Calculated properties

KSmSe2 (R-3m) | HSE06 | largest atomic spin magnetic moment 5.228 Bohr magnetons
trigonal PtNiF6 (P312) | r²SCAN | largest atomic spin magnetic moment 1.739 Bohr magnetons
rhombohedral Mn3CdSe2Te2 (R3m) | r2SCAN+rVV10 (remark: not the ground state) | largest atomic spin magnetic moment 4.602 Bohr magnetons
tetragonal Ga2MnSe4 (I-4), AFM ↑↑↓↓ | SOGGA | largest atomic spin magnetic moment 4.159 Bohr magnetons | energy relative to the ferromagnetically initialized state -7.071 meV per Mn atom [measured: Ga2MnSe4 (I-4): ordered moment = 4.8 μB (for Mn, neutron powder diffraction at 4.2 and 3 K)]
monoclinic CoCuP2O7 (C2) | PBEsol | largest atomic spin magnetic moment 2.783 Bohr magnetons
cubic InVF3 (Pm-3m) | r²SCAN | largest atomic spin magnetic moment 2.671 Bohr magnetons | median optical excitation energy 6.171 eV
trigonal BiMnRbCl6 (P312) | r2SCAN0 | largest atomic spin magnetic moment 4.595 Bohr magnetons
LaRuSbO6 (P312) | vdW-DF-cx | largest atomic spin magnetic moment 1.406 Bohr magnetons
rhombohedral MoV2CrO6 (R3), -1.6% biaxial strain parallel to (0001) | HSE06 (remark: doubtful) | largest atomic spin magnetic moment 2.635 Bohr magnetons
monoclinic VBr3 (C2/m), spin-polarized, FM | r²SCAN | largest atomic spin magnetic moment 1.908 Bohr magnetons
RhFe7 (Fm-3m) | PBEsol (remark: doubtful: a reported test of magnetic order or of stability may not show what is said of it) | largest atomic spin magnetic moment 1.856 Bohr magnetons
NiO (Fm-3m) | r2SCAN+rVV10 (remark: not the ground state) | largest atomic spin magnetic moment 1.677 Bohr magnetons [measured: ordered moment = 1.9 μB (rhombohedrally distorted rocksalt, antiferromagnetic, for Ni, 7.7 K, neutron powder diffraction)]
hexagonal In3FeZr2 (P63/mmc) | LDA (remark: not the ground state; doubtful) | largest atomic spin magnetic moment 2.030 Bohr magnetons
rhombohedral CrFrS2 (R-3m), AFM ↑↑↓↓ | HSE06 | largest atomic spin magnetic moment 2.845 Bohr magnetons | total energy with respect to the solution started from parallel spins 62.55 meV per Cr atom
hexagonal GaCoY3S7 (P63), spin-polarized, FM | HSE06 | largest atomic spin magnetic moment 2.537 Bohr magnetons
orthorhombic PtU (Cmcm), +2.4% biaxial strain parallel to (001) | LDA (remark: doubtful: a label or description may not fit the structure that was computed) | largest atomic spin magnetic moment 0.479 Bohr magnetons
tetragonal FeLiO2 (I41/amd), AFM ↑↑↓↓ | HSE06 (remark: doubtful: the run may have ended in a false, metastable or unconverged electronic or spin state) | largest atomic spin magnetic moment 2.891 Bohr magnetons [measured: FeLiO2 (tetragonal, I41/amd): ordered moment = 4.5 μB (for Fe, 77 K)]
tetragonal CoK5SeO2 (P4/mmm) | HSE06 | largest atomic spin magnetic moment 1.911 Bohr magnetons
monoclinic CuP2VS6 (P2/c) | M06-SX (remark: not the ground state) | largest atomic spin magnetic moment 1.997 Bohr magnetons
tetragonal RhRb2CsO4 (I-4m2) | mBEEF | largest atomic spin magnetic moment 0.927 Bohr magnetons
KCdCrBr6 (P312), +0.5% biaxial strain in the (0001) plane | DD-PBE0 | largest atomic spin magnetic moment 3.051 Bohr magnetons
rhombohedral SmSF (R-3m) | r²SCAN | largest atomic spin magnetic moment 5.031 Bohr magnetons
orthorhombic VHf2TiO8 (C222) | HSEsol | largest atomic spin magnetic moment 0.873 Bohr magnetons
tetragonal Cu2AgScF8 (I-4), +3.6% (001) biaxial strain, out-of-plane dimension fixed | SCAN+rVV10 | largest atomic spin magnetic moment 0.806 Bohr magnetons